Simulation summary

In$_{3}$GaTeSeS$_{2}$ (Pm) / optB88-vdW (remark: doubtful) / average electron effective mass 0.23 m0
NbIr (P4/mmm) / r²SCAN / length of lattice vector a 2.861 Å / c-axis length 3.871 Å / ρ$_{calc}$ 14.94 g/cm^3 / mean nearest-neighbour distance 2.800 Å / smallest first-neighbour distance of niobium 2.800 Å / longest Nb bond length in the first coordination shell 2.861 Å [observed: a = 2.848, c = 3.863 Å (diffraction), density 15.2 g/cm³ (L1_0)]
Cd$_{3}$Mg$_{2}$Se$_{5}$ (R$\bar{3}$m, no. 166), under +1.8% shear between [1$\bar{1}$00] and [11$\bar{2}$0] / GGA-PBEsol / lowest Γ-point phonon frequency excluding acoustic modes (imaginary reported as negative) 32.87 cm⁻¹
CuSi$_{2}$P$_{3}$ (Imm2, no. 44) / PET-OMAD-S (machine-learned potential) / bulk modulus K 101 GPa
K2Mg2PBi (P4mm) / r²SCAN / length of lattice vector a 4.662 Å / c-axis length 8.028 Å / ρ$_{calc}$ 3.490 g/cm^3 / mean nearest-neighbour distance 3.014 Å
AuCuBeSiSe$_{4}$ (I$\bar{4}$, no. 82) / r²SCAN (remark: doubtful: the cell and its end members may not have kept one structure) / E$_{mix}$ (ref. BeCu$_{2}$SiSe$_{4}$ and BeAu$_{2}$SiSe$_{4}$, both I$\bar{4}$2m) 8.158 meV per atom
Al$_{2}$Cu$_{3}$Ni (Cmmm, no. 65) / SevenNet-0 (machine-learned potential) / formation energy per atom -0.3 eV/atom
bismuth sulfide bromide (P6$_{3}$mc, no. 186) / HSE06+D3(BJ) / calculated direct band gap 2.421 eV [observed: BiSBr (Pnma): smallest direct gap 1.97 eV (nanostructure, diffuse reflectance)]
TaCuZn2 (P4/mmm) / r²SCAN / calculated energy gap 0.0 eV
NbHfP$_{2}$ (R3m, no. 160) / GGA-PBEsol / lowest Γ-point phonon frequency excluding acoustic modes (imaginary reported as negative) 149.4 cm⁻¹ / 300 K lattice-scattering resistivity in the basal plane 41.04 μΩ·cm / ρ$_{ph}$(300 K) along c 32.82 μΩ·cm / electron-phonon coupling strength λ 0.607 / electronic MFP λ$_{e}$ (T = 300 K) 3.664 nm
InMnAgTe$_{3}$ (P1, no. 1), biaxially strained by +3% in the (100) plane / GGA-PBEsol / calculated energy gap 0.4 eV
Co$_{2}$MnMg (P4/mmm, no. 123), under biaxial strain of -2.25% in the (001) plane, other dimensions fixed / r²SCAN / net magnetic moment μ 1.0 Bohr magnetons per atom
Zn$_{3}$Ga$_{4}$Ba (P4/mmm, no. 123) / GGA-PBEsol / average volume per atom 20 Å³/atom
rhombohedral BaBiO3 (R-3), +1.5% biaxial strain in the (11-20) plane / r²SCAN (remark: doubtful: the cells may differ in a second way, such as a distortion that only some of them made, so their differences needn't come from the stated change) / longest Ba bond length in the first coordination shell 2.820 Å / perpendicular strain ε$_{⊥}$ along the (11$\bar{2}$0) normal -1.900 %
Zn$_{5}$Ca$_{3}$S$_{7}$Se (P3m1, no. 156) / GGA-PBEsol / average electron effective mass 0.21 m0
lithium triniobate (Cm, no. 8) / r²SCAN / average volume per atom 13 Å³/atom [observed: LiNb3O8 (P21/c): volume 11.39 Å³/atom (diffraction)]